First-principles data

CsBi<sub>2</sub>Br<sub>7</sub> (P-1) was studied in HSE06, where its computed widest gap near the Fermi level equals 3.846 eV and its computed gap between filled and empty levels equals 3.846 eV.

BSF (Amm2) was studied in r2SCAN0, where its computed widest gap near the Fermi level equals 4.622 eV and its computed gap between filled and empty levels equals 4.622 eV.

A neutral As vacancy (V<sub>As</sub>) (site 1 of 2) in Ga<sub>6</sub>AlP<sub>5</sub>As<sub>2</sub> (Cm) (42 atoms per supercell) was studied in HSE06, where its computed widest gap near the Fermi level equals 0.886 eV, its computed gap between filled and empty levels equals 0.492 eV, its net spin moment of the cell equals 1 μB and its largest spin moment on one atom equals 0.193 μB.

Within HSEsol, Mg<sub>3</sub>ZnO<sub>4</sub> (R3m) is found to have a computed widest gap near the Fermi level of 4.237 eV and a computed gap between filled and empty levels of 4.237 eV.

S substituting for Cl (site 1 of 2) in FrAuCl3 (I4/mmm) (1 in 24) was studied in HSE06 (remark: doubtful: the cells may be in different spin or electronic states, so their differences needn't come from the stated change), where its computed widest gap near the Fermi level equals 0.960 eV, its computed gap between filled and empty levels equals 0.960 eV and its largest spin moment on one atom equals 0.473 μB.

Within B3PW91, In substituting for Ga in GaSi3C3N (Pm) (1 in 4) is found to have a computed widest gap near the Fermi level of 3.983 eV and a computed gap between filled and empty levels of 3.983 eV.

Experiment gives undoped InGaS3 (P61) a band gap of 2.73 eV (imaging spectroscopic ellipsometry). Zn substituting for Ga (Zn<sub>Ga</sub>) in InGaS<sub>3</sub> (P6<sub>1</sub>) (1-in-6 replacement) was studied in r2SCAN, where its computed widest gap near the Fermi level equals 2.504 eV and its computed gap between filled and empty levels equals 0.000 eV.

Within PBEsol, neutral antisite Y on the K sublattice (Y<sub>K</sub>) (site 2 of 2) in K<sub>2</sub>YBiS<sub>4</sub> (P2/m) (32 atoms per supercell) is found to have a computed widest gap near the Fermi level of 2.042 eV and a computed gap between filled and empty levels of 0.000 eV.

Within HSE06+D3(BJ), selenium on the tellurium site (Se_Te) (site 4 of 4) in orthorhombic SnHfTe4 (Cmc21) (on 1 of 24 sublattice sites) is found to have a computed widest gap near the Fermi level of 0.427 eV and a computed gap between filled and empty levels of 0.427 eV.

Within PBE0, Ga substituting for In (Ga<sub>In</sub>) (site 7 of 7) in In<sub>7</sub>NP<sub>3</sub>As<sub>3</sub> (Imm2) (1-in-14 replacement) is found to have a computed widest gap near the Fermi level of 0.948 eV and a computed gap between filled and empty levels of 0.948 eV.

Within HSE06, MgZnS<sub>2</sub> (P-4m2) (at a (001) biaxial strain of +1.5%) is found to have a computed widest gap near the Fermi level of 3.745 eV and a computed gap between filled and empty levels of 3.745 eV.

Within PBEsol+D3(BJ), a neutral P vacancy (V<sub>P</sub>) in Al<sub>3</sub>PAs<sub>2</sub> (C2) (48 atoms per supercell) (remark: doubtful: the moment doesn't fit the electron count, so bands are partly filled on this k-mesh) is found to have a computed widest gap near the Fermi level of 0.659 eV and a computed gap between filled and empty levels of 0.000 eV.

Mn substituting for Fe (Mn<sub>Fe</sub>) in LiFeSi<sub>2</sub>O<sub>6</sub> pyroxene (C2/c) (1-in-4 replacement) was studied in r2SCAN+rVV10 (remark: not the ground state), where its computed widest gap near the Fermi level equals 0.891 eV and its computed gap between filled and empty levels equals 0.891 eV.

Within HSE06, In substituting for vanadium (In<sub>V</sub>) in CaV<sub>2</sub>O<sub>5</sub> (Pmmn) (1-in-8 replacement) (remark: not the ground state; doubtful) is found to have a computed widest gap near the Fermi level of 1.860 eV.

Ta substituting for Sc (Ta<sub>Sc</sub>) in Sc<sub>4</sub>C<sub>3</sub> (I-43d) (1-in-16 replacement) was studied in WC, where its computed widest gap near the Fermi level equals 0.221 eV and its computed gap between filled and empty levels equals 0.000 eV.

Cs<sub>2</sub>KMoF<sub>6</sub> (Fm-3m) was studied in HSEsol, where its computed widest gap near the Fermi level equals 4.034 eV, its computed gap between filled and empty levels equals 4.034 eV and its largest spin moment on one atom equals 1.949 μB.

Within HSE06, a neutral native Hf interstitial (Hf<sub>i</sub>) in Cs<sub>2</sub>Li<sub>2</sub>HfSe<sub>4</sub> (C222) (36 atoms per supercell) is found to have a computed widest gap near the Fermi level of 2.313 eV and a computed gap between filled and empty levels of 0.733 eV.

Experiment gives CaF2 (Fm-3m) a band gap of 12.2 eV. Within HSE06, CaF<sub>2</sub> (Fm-3m) is found to have a computed widest gap near the Fermi level of 9.450 eV and a computed gap between filled and empty levels of 9.450 eV.

In experiments on undoped SnS0.8Se1.2 (alloy, P-3m1), the band gap is 1.53 eV (300 K, piezoreflectance). Sb substituting for Sn (Sb<sub>Sn</sub>) (site 4 of 5) in Sn<sub>5</sub>S<sub>4</sub>Se<sub>6</sub> (P3m1) (1-in-15 replacement) was studied in r2SCAN+D3(BJ), where its computed widest gap near the Fermi level equals 0.209 eV and its computed gap between filled and empty levels equals 0.000 eV.

K<sub>16</sub>BC<sub>15</sub> (P2) was studied in HSE06, where its computed widest gap near the Fermi level equals 2.074 eV, its computed gap between filled and empty levels equals 2.074 eV and its largest spin moment on one atom equals 0.165 μB.

BaMgBiH (P3m1) was studied in evGW0@r2SCAN, where its computed widest gap near the Fermi level equals 2.268 eV and its computed gap between filled and empty levels equals 2.268 eV.

Tungsten on the niobium site (W_Nb) in orthorhombic NbAgCs2Se4 (Fddd) (on 1 of 4 sublattice sites) was studied in LDA, where its computed widest gap near the Fermi level equals 1.600 eV and its computed gap between filled and empty levels equals 0.000 eV.

A neutral N vacancy (V<sub>N</sub>) (next to 3 Si) in GeSi<sub>5</sub>N<sub>8</sub> (I-4) (28 atoms per supercell) was studied in HSE06, where its computed widest gap near the Fermi level equals 1.547 eV, its computed gap between filled and empty levels equals 1.145 eV, its net spin moment of the cell equals 1 μB and its largest spin moment on one atom equals 0.219 μB.

A neutral Te interstitial in Sb6SSe3Te5 (P1) (30-atom cell) was studied in HSEsol, where its computed widest gap near the Fermi level equals 0.612 eV and its computed gap between filled and empty levels equals 0.612 eV.

Within rVV10, As substituting for S (As<sub>S</sub>) in Ga<sub>2</sub>SeS (R-3m) (1-in-8 replacement) is found to have a computed widest gap near the Fermi level of 0.327 eV and a computed gap between filled and empty levels of 0.000 eV.

Within HSE06+D3(BJ), In3AlSe6 (Cm) is found to have a computed widest gap near the Fermi level of 1.055 eV and a computed gap between filled and empty levels of 1.055 eV.

Cs<sub>3</sub>GaF<sub>6</sub> (R-3) was studied in HSE06, where its computed widest gap near the Fermi level equals 8.082 eV and its computed gap between filled and empty levels equals 8.082 eV.

Y<sub>3</sub>Sc<sub>2</sub>In<sub>2</sub>N<sub>7</sub> (Imm2) was studied in RS-DDH, where its computed widest gap near the Fermi level equals 1.608 eV and its computed gap between filled and empty levels equals 1.608 eV.

Within PBEsol+D3(BJ), Sn substituting for B (Sn<sub>B</sub>) in KBO<sub>2</sub> (R-3c) (1-in-12 replacement) is found to have a computed widest gap near the Fermi level of 3.046 eV and a computed gap between filled and empty levels of 0.624 eV.

A neutral O vacancy (V<sub>O</sub>) (next to 1 Cd, 1 Mg and 2 Sn) in Mg<sub>3</sub>CdSn<sub>2</sub>O<sub>8</sub> (Imm2) (28 atoms per supercell) was studied in HSE06, where its computed widest gap near the Fermi level equals 2.137 eV and its computed gap between filled and empty levels equals 2.137 eV.

Experiment gives Ga2O3 (R-3c) a band gap of 5.1 eV (α, corundum). alpha-Ga2O3 (R-3c) was studied in TASK, where its computed widest gap near the Fermi level equals 4.633 eV and its computed gap between filled and empty levels equals 4.633 eV.

Sb substituting for Te (Sb<sub>Te</sub>) in MgGa<sub>2</sub>Te<sub>4</sub> (I-4) (1-in-20 replacement) was studied in TASK, where its computed widest gap near the Fermi level equals 1.888 eV and its computed gap between filled and empty levels equals 0.000 eV.